With PBEsol+U+D3(BJ)+SOC, we obtain for MgSe2Te2Zn3 in P3m1 (under 2 GPa) a volume of 25 Å³/atom. With DFT-PBEsol, we obtain for InGa2AlP4 in Cm a volume of 21 Å³/atom. Calculations on Ge2Sn in P-3m1 (+1% isotropic strain within the (0001) plane) with r2SCAN+SOC yield a volume of 27 Å³/atom. Calculations on Mg2Cd3S5 in R3m (at 0.5 GPa) with DFT-PBEsol yield a volume of 24 Å³/atom. With MACE-MPA-0 (machine-learned potential), we obtain for TiZrCu in I4mm a volume of 17 Å³/atom. Calculations on F6InNi in R-3 with DFT-PBEsol (remark: doubtful) yield a volume of 13 Å³/atom. Calculations on CdCu2GeS2Te2 in C2 with DFT (LDA) yield a volume of 23 Å³/atom. With DFT-HSE06, we obtain for Au6Pd in P4/mmm a volume of 19 Å³/atom. With DFT-r2SCAN, we obtain for Ge3N4 (germanium nitride) in P31c a volume of 12 Å³/atom. Calculations on Rh2In3 in P-3m1 with DFT-r2SCAN yield a volume of 19 Å³/atom. Calculations on PdSn2 in Fm-3m with DFT-HSE06 yield a volume of 23 Å³/atom. When PdSn2 (I41/acd) is measured, the volume is 21.37 Å³/atom (diffraction). With PET-MAD-S 1.6 (machine-learned potential), we obtain for CaGaSiY in Amm2 a volume of 24 Å³/atom.